| compound | space group | system | theory | remark | volume [Å³ per atom] | measured |
|---|---|---|---|---|---|---|
| TiIn2AlO6 | R3 | - | DFT (r2SCAN) | - | 11 | - |
| WMoIrRh | Pmmm | - | DFT (PBEsol) | - | 14 | - |
| wurtzite InAs | P63mc | +0.8% biaxial strain in the (10-10) plane | DFT (r2SCAN) | - | 29 | unstrained InAs (F-43m): volume = 27.79 Å³/atom (diffraction) |
| Pb4SSeTe2 | Imm2 | - | GFN1-xTB (tight binding) | - | 28 | - |
| RuAuF6 | R-3m | - | SevenNet-0 (machine-learned potential) | - | 13 | - |
| C12H12S4 | P21/c | - | r²SCAN+D3(BJ)-ATM | - | 10 | volume = 10.66 Å³/atom (296 K, diffraction) |
| Li4UO5 | I4/m | - | hybrid DFT (HSE06) | - | 10 | - |
| VRe | R-3m | - | PET-OMat-S (machine-learned potential) | - | 15 | - |
| CrBiS2 | C2/m | - | DFT (PBEsol) | doubtful: it relaxed to a cell whose proportions differ from the given one's by over 8% | 21 | - |
| SrPbF6 | R-3 | - | DFT (PBEsol) | - | 14 | SrPbF6 (P42/mmc): volume = 15.20 Å³/atom (diffraction) |
| Mn2CoPdNi2 | P4/mmm | at 4 GPa | DFT (PBEsol) | - | 12 | - |
| MgGeBi2 | P4/mmm | - | PET-OMat-S (machine-learned potential) | - | 27 | - |
| CoPdCu | Imm2 | - | MACE-MPA-0 (machine-learned potential) | - | 13 | - |
| Mg4Sn3S7 | Imm2 | - | PET-OMat-S+D3(BJ) (machine-learned potential) | - | 20 | - |
| K2CuAuCl6 | I4/mmm | - | DFT-LDA | - | 23 | - |
| Ag3AuCd2O8 | P-1 | - | DFT (PBEsol) | - | 12 | - |
| C16H4Cl4N4 | P-1 | - | PET-OMAD-S+D3(BJ) (machine-learned potential) | doubtful: it relaxed to a cell whose proportions differ from the given one's by over 8% | 12 | volume = 12.89 Å³/atom (296 K, diffraction) |
| WRu2Zn | P4/mmm | - | WC | - | 14 | - |
| InGaPSb | P2221 | +2% biaxial strain in the (001) plane | PET-OMat-S+D3(BJ) (machine-learned potential) | - | 28 | - |
| Pd5CuCd4 | P4/mmm | - | DFT (r2SCAN) | - | 16 | - |
| CaAu5Si2 | Immm | +0.5% uniaxial strain along [010] | DFT (r2SCAN) | - | 19 | - |
| CdAlSbSe | R3m | - | PET-OMat-S (machine-learned potential) | - | 30 | - |
| Ba2MgS2Br2 | I4/mmm | +2.4% biaxial strain in the (001) plane | SevenNet-0 (machine-learned potential) | - | 32 | - |
| Li2PbSnS2Se2 | P2 | -0.75% biaxial strain in the (001) plane | DFT (PBEsol) | - | 23 | - |